Simulation summary

Calculations on FeB-type TiB with phonons alone in r2SCAN, at 300 K yield a mean free path of electrons at 300 K in r2SCAN, with any correction for spin-orbit coupling of 7.3 nm and a phonon-limited resistivity at 300 K in r2SCAN, with any correction for spin-orbit coupling of 15.73 μΩ cm.
With the Boltzmann equation for a metal (on r2SCAN's electron-phonon coupling, with PBEsol's spin-orbit correction), we obtain for Pb3Zr5 in #193 a mean free path of electrons at 300 K in r2SCAN, with any correction for spin-orbit coupling of 3.9 nm, a phonon-limited resistivity at 300 K of 82.36 μΩ cm, a resistivity at 300 K of a square wire 8 nm wide in r2SCAN, with any correction for spin-orbit coupling of 56.0 μΩ cm, a Drude lifetime of the electrons at 300 K in r2SCAN, with any correction for spin-orbit coupling of 10.4 fs, a ratio of the highest to the lowest resistivity by direction in r2SCAN, with any correction for spin-orbit coupling of 2.91 and a phonon-limited resistivity at 300 K along the best direction in r2SCAN, with any correction for spin-orbit coupling of 46.35 μΩ cm.
Calculations on La3P2S in Immm with phonons alone in r2SCAN, at 300 K yield a mean free path of electrons at 300 K in r2SCAN, with any correction for spin-orbit coupling of 12.5 nm and a phonon-limited resistivity at 300 K in r2SCAN, with any correction for spin-orbit coupling of 19.81 μΩ cm.
With the Boltzmann equation for a metal (on r2SCAN's electron-phonon coupling, with PBEsol's spin-orbit correction), we obtain for Y3GeTe2 in Immm a mean free path of electrons at 300 K in r2SCAN, with any correction for spin-orbit coupling of 10.2 nm, a phonon-limited resistivity at 300 K in r2SCAN, with any correction for spin-orbit coupling of 24.87 μΩ cm, a resistivity at 300 K of a square wire 8 nm wide in r2SCAN, with any correction for spin-orbit coupling of 37.3 μΩ cm, a Drude lifetime of the electrons at 300 K in r2SCAN, with any correction for spin-orbit coupling of 14.6 fs, a ratio of the highest to the lowest resistivity by direction in r2SCAN, with any correction for spin-orbit coupling of 1.23 and a phonon-limited resistivity at 300 K along the best direction in r2SCAN, with any correction for spin-orbit coupling of 22.36 μΩ cm.
Calculations on Sc4AlN3 in P63/mmc with phonons alone in r2SCAN, at 300 K yield a mean free path of electrons at 300 K in r2SCAN, with any correction for spin-orbit coupling of 9.2 nm and a phonon-limited resistivity at 300 K of 26.96 μΩ cm.
Calculations on Ti4AlN3 in #194 with phonons alone in r2SCAN, at 300 K yield a mean free path of electrons at 300 K in r2SCAN, with any correction for spin-orbit coupling of 12.7 nm and a phonon-limited resistivity at 300 K of 45.32 μΩ cm. Measurements on it find a resistivity of 261 μΩ cm (295 K, research group's compilation).
With the Boltzmann equation for a metal (on r2SCAN's electron-phonon coupling, with PBEsol's spin-orbit correction), we obtain for IrNb5 in #65 a mean free path of electrons at 300 K in r2SCAN, with any correction for spin-orbit coupling of 11.0 nm, a phonon-limited resistivity at 300 K in r2SCAN, with any correction for spin-orbit coupling of 10.81 μΩ cm, a resistivity at 300 K of a square wire 8 nm wide in r2SCAN, with any correction for spin-orbit coupling of 16.3 μΩ cm, a Drude lifetime of the electrons at 300 K in r2SCAN, with any correction for spin-orbit coupling of 15.1 fs, a ratio of the highest to the lowest resistivity by direction of 2.05 and a phonon-limited resistivity at 300 K along the best direction of 8.30 μΩ cm.
Calculations on VTaGeC in #164 with the Boltzmann equation for a metal (on r2SCAN's electron-phonon coupling, with PBEsol's spin-orbit correction) yield a mean free path of electrons at 300 K in r2SCAN, with any correction for spin-orbit coupling of 5.5 nm, a phonon-limited resistivity at 300 K in r2SCAN, with any correction for spin-orbit coupling of 29.25 μΩ cm, a resistivity at 300 K of a square wire 8 nm wide in r2SCAN, with any correction for spin-orbit coupling of 41.0 μΩ cm, a Drude lifetime of the electrons at 300 K of 8.8 fs, a ratio of the highest to the lowest resistivity by direction in r2SCAN, with any correction for spin-orbit coupling of 1.66 and a phonon-limited resistivity at 300 K along the best direction in r2SCAN, with any correction for spin-orbit coupling of 25.37 μΩ cm.
With phonons alone in r2SCAN, at 300 K, we obtain for Ti5ON4 in #71 a mean free path of electrons at 300 K in r2SCAN, with any correction for spin-orbit coupling of 2.0 nm and a phonon-limited resistivity at 300 K in r2SCAN, with any correction for spin-orbit coupling of 30.38 μΩ cm.
Calculations on ScZr4N4 in I4/m with phonons alone in r2SCAN, at 300 K yield a mean free path of electrons at 300 K in r2SCAN, with any correction for spin-orbit coupling of 5.0 nm and a phonon-limited resistivity at 300 K of 34.95 μΩ cm.
Calculations on Sc5Sb4S in I4/mmm with the Boltzmann equation for a metal (on r2SCAN's electron-phonon coupling, with PBEsol's spin-orbit correction) yield a mean free path of electrons at 300 K in r2SCAN, with any correction for spin-orbit coupling of 5.4 nm, a phonon-limited resistivity at 300 K of 88.64 μΩ cm, a resistivity at 300 K of a square wire 8 nm wide in r2SCAN, with any correction for spin-orbit coupling of 117.0 μΩ cm, a Drude lifetime of the electrons at 300 K in r2SCAN, with any correction for spin-orbit coupling of 8.0 fs, a ratio of the highest to the lowest resistivity by direction in r2SCAN, with any correction for spin-orbit coupling of 1.48 and a phonon-limited resistivity at 300 K along the best direction in r2SCAN, with any correction for spin-orbit coupling of 79.04 μΩ cm.
With the Boltzmann equation for a metal (on r2SCAN's electron-phonon coupling, with PBEsol's spin-orbit correction), we obtain for Nb7RaO9 in #123 a mean free path of electrons at 300 K in r2SCAN, with any correction for spin-orbit coupling of 9.1 nm, a phonon-limited resistivity at 300 K of 36.55 μΩ cm, a resistivity at 300 K of a square wire 8 nm wide in r2SCAN, with any correction for spin-orbit coupling of 48.2 μΩ cm, a Drude lifetime of the electrons at 300 K in r2SCAN, with any correction for spin-orbit coupling of 16.2 fs, a ratio of the highest to the lowest resistivity by direction in r2SCAN, with any correction for spin-orbit coupling of 4.59 and a phonon-limited resistivity at 300 K along the best direction in r2SCAN, with any correction for spin-orbit coupling of 27.02 μΩ cm.